formula, symmetry, case, theory, remark, calculated lowest direct bandgap [eV], expt.
Ga2CuAsSe2(010) surface, "Cmc21, #36", d_slab = 6.8 Å, HSE, -, 1.904, -
CdPb4S5(110) surface, "I4, #79", d_slab = 19.4 Å, HISS, -, 2.019, -
PdRb2Cl3I(110) surface, "Amm2, #38", d_slab = 4.1 Å, sX-LDA, -, 2.820, -
half-Heusler NiTiGe(110) surface, -, d_slab = 11.9 Å, GW (G0W0@r2SCAN), -, 0.485, -
Al5P2As3, C2, "(100) surface, 17.7 Å film", HSE, -, 1.167, -
Ga6Te5Se, Cm, "sheet, 2 layers", HSEsol, -, 1.900, -
Cs2PdHgCl6, I4/mmm, "(100) surface, 7.4 Å film", HSE03, -, 3.088, -
TiSi2C3, "Imm2, #44", -, HSE, -, 1.879, -
ordered Ga0.2Al0.8P0.2As0.8, "Imm2, #44", -, r2SCAN+D4, -, 1.885, -
ordered In0.5Al0.5S(110) surface, "C2/m, #12", d_slab = 5.1 Å, HSE, -, 3.586, -
GaMgAs, "C2, #5", -, r2SCAN+D3(BJ)-ATM, doubtful, 0.641, -
TiCaN2(100) surface, "Pmmn, #59", d_slab = 3.6 Å, r2SCAN+rVV10, -, 2.533, -
BiScSr2O6(11-20) surface, "R-3, #148", d_slab = 8.7 Å, HSEsol, -, 2.726, -
Ag3PTe4(100) surface, "Pmn21, #31", d_slab = 8.6 Å, SOGGA, -, 1.253, -
InGeTe3, P-31m, "sheet, 1 layer", HSE12, -, 1.882, -
ZnCu2Br4, "I-42m, #121", -, HSEsol, -, 2.714, -
SnGeS3, "P21/c, #14", "nanosheet, 2L", MS-B86bl, -, 1.883, bulk SnGeS3 (P21/c): band gap = 2.23 eV
HfCu2S3, "C2/m, #12", -, HSE, -, 1.622, -
CuScOS(101) surface, "P4/nmm, #129", d_slab = 6.6 Å, HSE, -, 2.899, -
PtS2Cl2, "C2/m, #12", -, GW (G0W0@r2SCAN), -, 1.722, -
SnPb3SSe3(010) surface, "Cm, #8", d_slab = 8.5 Å, HSE, -, 1.766, -
PbLiRbCl6, "P312, #149", -, HSE, -, 3.110, -
ordered Zr0.5Ti0.5O2, -, "(110) thin film, film thickness ca. 7 Å, Miller indices {100} referred to the underlying tetragonal lattice", HSE, -, 4.301, -
Cu2SiS3, "Cmc21, #36", -, EV93, -, 1.710, Cu2SiS3 (Cc): band gap = 2.56 eV (powder)